Q: What does r2SCAN+rVV10 give for orthorhombic In4Te3 [Pnnm, No. 58]?
A: The bulk elastic modulus is 31 GPa.

Q: What does r²SCAN give for orthorhombic Sc3GeS2 [Immm, No. 71]?
A: The volume per atom is 18.8 Å3/atom.

Q: What does r2SCAN+DMFT at 600 K give for monoclinic Sr2Ir3O8 [C2/m, No. 12]?
A: The proportion of states on the magnetic ions at the poorer edge of the DMFT band gap, defined as 0 if the gap is absent or set by a broad band is 0.00 %.

Task: estimate the r²SCAN result for hexagonal Ti2InC [P63/mmc, No. 194].
Answer: shear modulus G 106 GPa and tensile modulus 254 GPa

Task: estimate the the RPA on the spins' coupling (on r2SCAN+U's orbitals) result for Ba2NiUO6 [Fm-3m].
Answer: E_AFM − EFM (RPA) 1 meV per magnetic atom

Q: What does HSE06 give for rhombohedral Tl2Sr(CO3)2 [R-3m, No. 166]?
A: The theoretical electronic band gap is 4.90 eV.

Task: estimate the r²SCAN result for orthorhombic MgSiN2 (100).
Answer: surface energy 2.10 J m⁻²

Q: What does AMSET (on r2SCAN's bands) give for orthorhombic Na2PdS2 [Cmc21, No. 36] (light: 405, lifetime: 1, gap: G0W0, bands: semilocal)?
A: The electron mobility in the cell is 16.9 cm² V⁻¹ s⁻¹ and the hole mobility μp in the solar cell is 4.4 cm² V⁻¹ s⁻¹.

Task: estimate the r2SCAN+rVV10 result for orthorhombic ZrSe5 [Cmcm, No. 63].
Answer: volume per atom 26.3 Å3/atom

Q: What does r2SCAN+DMFT at 600 K with a fixed double counting, paramagnetic give for orthorhombic FeGa6Sn2 [Amm2, No. 38]?
A: The theoretical paramagnetic-phase band gap from dynamical mean-field theory is 0.0 eV, the mass renormalisation factor within DMFT is 1.36, the electronic specific heat coefficient γ per formula unit from dynamical mean-field theory is 13.6 mJ/(mol K²), the largest instantaneous local magnetic moment along one axis from DMFT is 1.80 Bohr magnetons and the largest PM-state long-lived site magnetic moment along one axis calculated with DMFT is 0.49 Bohr magnetons.

Q: What does HSE06 give for orthorhombic Sr2Si?
A: The theoretical direct band gap is 0.79 eV.

Q: What does the RPA on formation and cohesion (on r2SCAN's orbitals) give for perovskite CaHfS3?
A: The RPA cohesive energy is 5.22 eV atom⁻¹ and the RPA formation energy is -2.00 eV atom⁻¹.

Q: What does r²SCAN give for rhombohedral Hf4CN3 [R-3m, No. 166]?
A: The net magnetic moment μ is 0.00 μ_B/atom.

Q: What does r²SCAN give for the (012) surface of Zr2NiP [P21/m] (no spin)?
A: The work function is 3.69 eV.

Q: What does r²SCAN give for monoclinic Cu2CdGeTe3Se [Cm, No. 8]?
A: The net magnetic moment μ is 0.00 μ_B/atom.

Task: estimate the HSE06 result for hexagonal Ni2Mo3O8 [P63mc, No. 186].
Answer: maximum atomic magnetic moment μ_max 1.71 Bohr magnetons, saturation magnetization 0.00 T and energy of the lowest non-ferromagnetic order relative to the ferromagnetic state -266 meV per magnetic atom
When it is measured, the ordered moment is 1.47 μB (hexagonal, polar honeycomb M2Mo3O8 type, single crystal, for Ni, 2 K, single-crystal neutron diffraction).

Task: estimate the HSE06 result for Ca2MoO4 [Pbca].
Answer: mean AM spin splitting at the HSE06 level 0.023 eV

Q: What does r²SCAN give for NaMo6Se8 [R-3]?
A: The volume per atom is 21.4 Å3/atom.
Experimentally, it has a volume of 20.66 Å³/atom (300 K, diffraction).

Task: estimate the HSE06, with r2SCAN's spin-orbit correction result for rhombohedral GaAlSb2 [R3m, No. 160].
Answer: theoretical band gap Eg in the photovoltaic cell 0.84 eV

Task: estimate the PBEsol+DMFT at 600 K, paramagnetic result for alpha-Fe2O3 [R-3c] (double counting: following, bands: pbesol, kelvin: 600).
Answer: DMFT band gap in the paramagnetic phase 3.9 eV, largest PM-state long-lived site magnetic moment along one axis calculated with DMFT 4.70 Bohr magnetons and largest instantaneous local magnetic moment along one axis from DMFT 4.73 Bohr magnetons
As measured, Fe2O3 (α, corundum type, R-3c) has a band gap of 2.1 eV.

Task: estimate the PBEsol+DMFT at 600 K with a fixed double counting result for hexagonal Zr5NiSb3 [P63/mcm, No. 193].
Answer: proportion of states on the magnetic ions at the poorer edge of the DMFT band gap, defined as 0 if the gap is absent or set by a broad band 0.00 %

Task: estimate the r²SCAN result for rhombohedral BaRh12B6 [R-3m, No. 166].
Answer: shear modulus G 87 GPa and tensile modulus 230 GPa

Task: estimate the r²SCAN result for hexagonal Hf2Zr3In3 [P63/mcm, No. 193] (NM calculation).
Answer: theoretical density 8.92 g cm⁻³, atomization energy per atom 4.91 eV atom⁻¹ and D(EF) 0.974 per eV per atom

Task: estimate the r2SCAN+U result for orthorhombic RbCrF5 [Pmc21, No. 26].
Answer: volume per atom 15.4 Å3/atom

Q: What does r²SCAN give for D024 ZrPd3 [P63/mmc]?
A: The volume per atom is 16.0 Å3/atom.
In experiments on it, the volume is 15.74 Å³/atom (diffraction).

Q: What does r²SCAN give for orthorhombic SiPN3 (110) [Pmn21, No. 31]?
A: The ionisation energy is 7.12 eV.

Task: estimate the PBE0 result for monoclinic Sr2Ru3O8 [C2/m, No. 12].
Answer: formation energy -1.74 eV atom⁻¹

Q: What does r2SCAN+rVV10 give for monoclinic Ag2SiS3 [P21/c, No. 14]?
A: The formation energy is -0.46 eV atom⁻¹.

Task: estimate the r2SCAN+U result for monoclinic Rb2Cu9CdV6O26 [Pm, No. 6].
Answer: volume per atom 12.4 Å3/atom

Q: What does r²SCAN give for Pd3Ge [I4/mcm]?
A: The formation energy is -0.42 eV atom⁻¹.

Task: estimate the r²SCAN result for Eu2Mo2O7 pyrochlore.
Answer: maximum atomic magnetic moment μ_max 6.28 Bohr magnetons, saturation magnetization 1.31 T, magnitude of the spin polarisation of the Fermi-level density of states 100 % and energy of the lowest non-ferromagnetic order relative to the ferromagnetic state 8 meV per magnetic atom

Task: estimate the r2SCAN+rVV10 result for orthorhombic AlSiCN [Pmm2, No. 25].
Answer: shear modulus G 158 GPa and tensile modulus 380 GPa